Calculated properties

BaCaScTaO6 [F-43m]
functional: LDA
average volume per atom: 13 Å³ per atom

rock-salt BaO [Fm-3m], -0.5% biaxial strain in the (001) plane
functional: rigid-ion Morse (force field)
average volume per atom: 21 Å³ per atom

BaS3 [P-421m]
functional: HSE06
average volume per atom: 25 Å³ per atom
expt.: BaS3 (P21212): volume 24.16 Å³/atom (diffraction)

Ge2Sn5Si [Cmm2], +3% biaxial strain in the (001) plane
functional: LDA
density of states N(E) averaged over approximately EF ± 0.2 eV: 0.138 states/eV per atom
total energy per atom referenced to zero strain: 13.57 meV atom⁻¹
average in-plane stress (tensile positive): 2.323 GPa

cubic Ag3SO4F [P-43m]
functional: LDA
formation energy from the elements: -1.0 eV per atom

CrS [P63/mmc]
functional: r2SCAN+SOC
remark: not the ground state
total magnetic moment per atom: 1.5 μB per atom

antiperovskite Ca3SnO [Pm-3m]
functional: PBEsol
formation energy from the elements: -1.7 eV per atom

monoclinic Ca6Bi3IBr2 [C2/m]
functional: ωB97X
calculated Eg^dir: 4.915 eV